Simulation summary

PET-OMAD-S (machine-learned potential) gives SnNbBa2O6 (P4/mmm, no. 123) (at 5 GPa) a mean atomic volume of 13.5 Å³/atom.

SCAN gives ordered Ga0.5Al0.5N (P3m1, no. 156) a mean atomic volume of 11.1 Å³/atom.

When Mg2Pb (Fm-3m) is measured, the volume is 26.38 Å³/atom (293 K, diffraction). PET-OMAD-S (machine-learned potential) predicts that Mg2Pb (Fm-3m) has a mean atomic volume of 26.5 Å³/atom.

LDA gives HgSnS2 (R-3m, no. 166) a mean atomic volume of 21.4 Å³/atom.

r2SCAN gives ordered Cd0.8Hg0.2Te (Imm2, no. 44) (+1.5% uniaxial strain along [100]) a mean atomic volume of 35.5 Å³/atom.

PBEsol predicts that ordered Hf0.5Ti0.5N (P4/mmm, no. 123) (at 2 GPa) has a mean atomic volume of 10.4 Å³/atom.

PBEsol predicts that CuNi (C2/m, no. 12) has a mean atomic volume of 10.8 Å³/atom.

PET-OMat-S+D3(BJ) (machine-learned potential) predicts that NbBiBr8 (C2/m, no. 12) (+0.75% biaxial strain in the (001) plane) has a mean atomic volume of 32.8 Å³/atom.

PET-OMAD-S (machine-learned potential) predicts that Ge2Si3 (R-3m) (+4.5% biaxial strain in the (11-20) plane) has a mean atomic volume of 22.5 Å³/atom.

Experiment gives Bi2Se3 (R-3m) a volume of 28.38 Å³/atom (diffraction). GFN1-xTB (tight binding) gives rhombohedral Bi2Se3 a mean atomic volume of 25.7 Å³/atom.

PBEsol predicts that Ni3Pt2Co (Cm, no. 8) (+2.4% biaxial strain in the (100) plane) has a mean atomic volume of 12.4 Å³/atom.

PBE+U gives SrCo3Ru4O12 (Im-3) a mean atomic volume of 10.7 Å³/atom.

PBE gives ordered Hf0.5Zr0.5SiO4 (I-4m2, no. 119) (-1% biaxial strain in the (110) plane) a mean atomic volume of 11.0 Å³/atom.

PBEsol predicts that SnHgZnTe3 (Cm) has a mean atomic volume of 33.3 Å³/atom.

PBEsol predicts that PbSnSTe (R3m, no. 160) has a mean atomic volume of 31.3 Å³/atom.

PBE+D3(BJ) predicts that PtZrS4 (P2/m, no. 10) has a mean atomic volume of 19.7 Å³/atom.

Experiment gives unstrained InOF (Fddd) a volume of 12.48 Å³/atom (diffraction). PET-OMat-S (machine-learned potential) predicts that InOF (Fddd, no. 70) (+1.5% biaxial strain in the (010) plane) has a mean atomic volume of 13.4 Å³/atom.

PBEsol gives TaNbCN (Pmm2) a mean atomic volume of 11.0 Å³/atom.

SevenNet-l3i5 (machine-learned potential) gives ordered Hf0.25Zr0.25Ti0.5N (Pmmm, no. 47) (-0.8% biaxial strain in the (010) plane) a mean atomic volume of 10.8 Å³/atom.

MACE-MPA-0 (machine-learned potential) gives BiInO2 (P4mm, no. 99) a mean atomic volume of 19.5 Å³/atom.

PBE gives ordered In0.5Ga0.25Al0.25As (Fmm2, no. 42) a mean atomic volume of 26.4 Å³/atom.

Experiment gives unstrained Na2PtO2 (Immm) a volume of 13.71 Å³/atom (diffraction). PBEsol predicts that Na2PtO2 (Immm) (+1.5% uniaxial strain along [001]) has a mean atomic volume of 13.7 Å³/atom.

SevenNet-l3i5 (machine-learned potential) gives InGaN2 (P3m1) (-1% biaxial strain in the (0001) plane) a mean atomic volume of 13.7 Å³/atom.

GFN1-xTB (tight binding) predicts that Pb3Se2Te (C2/m) (+2% biaxial strain in the (001) plane) has a mean atomic volume of 27.7 Å³/atom.